DFT results

crystal & space group & system & functional & remark & computed E_gap [eV] & experiment \\
\hline
CuPdCs2Cl6 & I4/mmm, no. 139 & - & HSE06 & - & 0.00 & - \\
GaLi5O4 & P2/m, no. 10 & in the Li5InO4 lattice & PBEsol & - & 3.02 & - \\
Ba2LaTaO6 & R-3 & - & r²SCAN-L & - & 3.88 & - \\
fluorite CaF2 & - & uniaxial [111] strain of -0.75% & PBEsol & - & 7.22 & unstrained CaF2 (Fm-3m): band gap = 11.8 eV (indirect) \\
zinc-blende ZnO & - & uniaxial [110] strain of -2.4% & HSE06 & - & 2.34 & unstrained ZnO (zinc blende, F-43m): band gap = 3.27 eV \\
In3AgSb2Te2 & P-4m2, no. 115 & (001) biaxial strain, ε = +3% & r2SCAN & - & 0.00 & - \\
TiK2H5 & P4/mmm, no. 123 & in the K2CrH5 lattice & HISS & doubtful: the run may have ended in a false, metastable or unconverged electronic or spin state & 0.00 & - \\
moganite (SiO2) & C2/c & - & PBEsol+D3 & - & 5.86 & SiO2 (quartz, P3121): band gap = 9.0 eV (approximate) \\
Sc6TeO12 & R-3 & - & HSE06 & - & 5.41 & - \\
Ag2CaS2 & P-3m1, no. 164 & in the SrAg2S2 lattice & LDA (VWN) & - & 0.59 & - \\
ScK3Br6 & C2/m, no. 12 & - & HSE06 & - & 4.75 & - \\
Ba2ScSbO6 & Fm-3m & - & HISS+SOC & - & 6.71 & band gap = 4.2 eV (powder, diffuse reflectance) \\
Sc2GaC & R3m & - & rMS-RPBEl & - & 0.00 & - \\
GeSi5C2 & Pmm2, no. 25 & uniaxial [100] strain of +2.4% & GFN1-xTB (tight binding) & - & 0.34 & - \\
CsCl-type CoSi & Pm-3m, no. 221 & (001) biaxial strain, ε = -1.5% & r2SCAN & - & 0.00 & - \\
AlAs & - & [001]–[110] shear strain: +3% & PBEsol & - & 1.19 & unstrained AlAs (F-43m): band gap = 2.17 eV (298 K) \\
YGe2 & Fddd, no. 70 & - & HSE06 & - & 0.00 & YGe2 (phase not stated): band gap = 0 eV (a metal, no gap) \\
AlGa3P3Sb & R3m, no. 160 & in the Ga3AlP3As lattice & r2SCAN & - & 0.35 & - \\
ScInN2 & R3m & +0.75% uniaxial strain along [0001] & evGW@r²SCAN & - & 2.28 & - \\
RhLaBN & P4/nmm, no. 129 & - & r²SCAN+rVV10 & - & 0.00 & - \\
TeO3 & R-3c, no. 167 & (11-20) biaxial strain, ε = -4.5% & GW (G0W0@HSE06) & - & 4.44 & unstrained TeO3 (R-3c): band gap = 3.1 eV (reanalysis of a published diffuse reflectance spectrum) \\
Ti2Ta2CN3 & P3m1, no. 156 & - & SCAN & - & 0.00 & - \\
Be4Se3O & P-43m, no. 215 & - & r²SCAN0+SOC & - & 3.46 & - \\
Cu2AgNi & P4mm, no. 99 & - & WC & - & 0.00 & - \\
Ba3Hf2S7 & I4/mmm & - & HSE12 & - & 1.81 & - \\
LiSr2BiO & P4/mmm & - & AM05 & - & 0.00 & - \\
ScYAl2N4 & P2/m & - & SCAN0 & - & 2.79 & - \\
MgAl2SnO6 & R3 & - & HSE06 & - & 5.16 & - \\
Ga2BaS2Te2 & Cccm, no. 66 & - & PBE0 & - & 2.84 & - \\
Al3GaN4 & R3m, no. 160 & - & PBEsol & - & 2.89 & Al3GaN4 (alloy, P63mc): band gap = 5.2 eV (film, doped, 295 K, photoluminescence) \\
Cu4MgS3Te2 & R3m, no. 160 & - & r2SCAN & - & 0.00 & - \\
CuCdAlS3 & Cm & -2% biaxial strain in the (001) plane & DSH & - & 2.64 & - \\